Computed values

AlRbSi [P63/mmc, no. 194]; PET-OMat-S+D3(BJ) (machine-learned potential); ΔHf 0.02 eV per atom
PbInN [P4/nmm]; DFT (r2SCAN); frequency of the lowest Γ-point optical mode (negative values denote imaginary frequencies) -203.3 cm^-1
Ba3SiO [Imma]; MACE-MPA-0+D3(BJ) (machine-learned potential); ΔHf -1.30 eV per atom
Ti3Ca2O8 [C2/m, no. 12], at 15 GPa; DFT (PBEsol); mean atomic volume 11.1 Å³/atom
Na2LaBiTeS3 [Pm]; hybrid DFT (HSE06) (remark: doubtful); electron effective mass m* 0.27 mₑ
HgCd2ZnS3Se [Pm, no. 6]; DFT (PBEsol); ΔHf -0.53 eV per atom
germania [I41/amd, no. 141]; DFT (PBEsol); ΔHf -1.67 eV per atom [measured: GeO2 (amorphous): formation enthalpy -540 kJ/mol]
rock-salt ScN [Fm-3m], +1.5% uniaxial strain along [111]; SOGGA; frequency of the lowest Γ-point optical mode (negative values denote imaginary frequencies) 300.5 cm^-1
MoPbF6 [R-3, no. 148]; DFT (PBEsol) (remark: doubtful); mean atomic volume 19.0 Å³/atom
SnAlTe3 [P-31m, no. 162]; r2SCAN+rVV10; mean atomic volume 32.3 Å³/atom
Al2InScN4 [Cm, no. 8]; DFT-LDA; calculated lowest direct bandgap 2.062 eV
Hf2Mo [P-3m1]; SevenNet-l3i5 (machine-learned potential) (remark: without LO-TO splitting); highest phonon wavenumber at q = 0 (without LO–TO splitting) 171 cm^-1
NaLiCdTiO4 [I-4]; DFT (PBEsol) (remark: without LO-TO splitting); highest phonon wavenumber at q = 0 (without LO–TO splitting) 723 cm^-1
NbTa2LiO8 [C2, no. 5]; DFT (r2SCAN); directionally averaged hole effective mass (harmonic mean) 1.872 mₑ; highest zone-center phonon frequency of the computed cell 909.1 cm^-1; mixing enthalpy with respect to C2/c LiTa3O8 and C2/c LiNb3O8 -2.464 meV/atom
SnMg2SiN4 [I-42m, no. 121], at 2 GPa; AM05; relative permittivity εr (electronic contribution, averaged over directions) 5.231; directionally averaged long-wavelength refractive index 2.287; ne − no -0.181
CuRuNbW [P2/m, no. 10]; optB88-vdW (remark: doubtful: it includes the strain energy of another functional's geometry); ΔHf 0.08 eV per atom
V4InSiC2 [P-6m2]; DFT (PBEsol) (remark: without LO-TO splitting); highest phonon wavenumber at q = 0 (without LO–TO splitting) 698 cm^-1
ZrTi2B6 [R-3m]; DFT (r2SCAN); ρ_calc 5.069 g/cm^3; avg. NN distance rNN 1.987 angstrom; unit-cell edge length a 5.329 angstrom; lattice parameter c 10.06 angstrom; mean distance between the zirconium site and the 12 closest atoms 2.449 angstrom
GaIr2Sc [Fm-3m, no. 225], -1% biaxial strain in the (110) plane; rSCAN; near-Fermi-level density of states (DOS, window half-width ≈ 0.2 eV) 0.095 states/eV per atom
AgPd2Hf [P4/mmm, no. 123]; DFT (PBEsol); c44 74.02 GPa
Ge5Si [I-4m2, no. 119]; HISS; calculated bandgap energy 1.27 eV
CuAgBa2S4 [P4/mmm, no. 123]; DFT (r2SCAN); ρ_calc 4.721 g/cm^3; avg. NN distance rNN 2.576 angstrom; unit-cell edge length a 6.872 angstrom; lattice parameter c 4.278 angstrom; mean distance between the barium site and the 6 closest atoms 3.239 angstrom
CuRh2 [I4/mmm, no. 139]; DFT (PBEsol); bulk resistivity at room temperature 12.7 μΩ·cm
BaAg2SnS4 [I222]; hybrid DFT (HSE06); mean atomic volume 25.6 Å³/atom [measured: volume 24.78 Å³/atom (diffraction)]
CuPt3Ti4 [Pmmm, no. 47]; DFT (PBEsol); ΘD (elastic) 332.9 K
CdPdSr [P-6m2, no. 187]; SevenNet-l3i5 (machine-learned potential); mean atomic volume 26.7 Å³/atom
Li2RbCsS2 [P4mm, no. 99]; SevenNet-l3i5 (machine-learned potential); ΔHf -1.19 eV per atom
MgZn4Te5 [I-4]; DFT (r2SCAN); relative permittivity εr (electronic contribution, averaged over directions) 7.151; directionally averaged long-wavelength refractive index 2.674
ZnMg5Te2SSe3 [P1, no. 1]; hybrid DFT (HSE06); calculated bandgap energy 3.17 eV
IrBiTe [P213]; hybrid DFT (HSE06); calculated lowest direct bandgap 1.274 eV
CdPb2I6 [P-31m, no. 162], -1.5% biaxial strain in the (0001) plane; DFT-LDA; frequency of the lowest Γ-point optical mode (negative values denote imaginary frequencies) 22.62 cm^-1
SnGe5 [P3m1, no. 156]; DFT (r2SCAN); unit-cell edge length a 4.126 angstrom; lattice parameter c 10.12 angstrom; ρ_calc 5.366 g/cm^3; avg. NN distance rNN 2.486 angstrom; shortest Sn–neighbor distance in the first coordination shell 2.578 angstrom; largest Sn–ligand distance in the first coordination shell 2.650 angstrom